| Compound | Space group | System | Method | Result | observed |
|---|---|---|---|---|---|
| CsPb2BiS4 | R-3m | no spin | r2SCAN+rVV10 | density 6.43 g/cm3; cohesion energy 3.52 eV atom⁻¹ | - |
| BaSn3 | P63/mmc, hexagonal | - | r2SCAN+rVV10 | formation energy from the elements -0.54 eV atom⁻¹ | formation enthalpy -194.6 kJ/mol |
| YCuSi | P-6m2 | - | r2SCAN | total density of states (TDOS) at E_F 0.504 per eV per atom | - |
| LiBI4 | I-4, tetragonal | - | r2SCAN+rVV10 | frequency of the lowest-lying optic mode at the zone centre 34 1/cm; max. Gamma-point phonon frequency (incl. LO/TO splitting) 526 1/cm | - |
| Cs2TlInF6 | Fm-3m, cubic | - | HSE06 | calculated min. direct gap 6.01 eV; density 5.32 g/cm3; formation energy ΔE_cp relative to the most competing phases -10 meV/atom | - |
| LiMg4In | Cmmm, orthorhombic | - | PBEsol | resistivity ρ at 300 K 8.1 μΩ-cm | - |
| orthorhombic SiP2 | Pnma | - | HSE06 | calculated band-gap energy 2.10 eV | optical gap 2.06 eV (5.5 K, A-exciton photoluminescence) |
| LiPtBe2 | Fm-3m, cubic | - | PBE | atomic volume 10.7 Å³ per atom | - |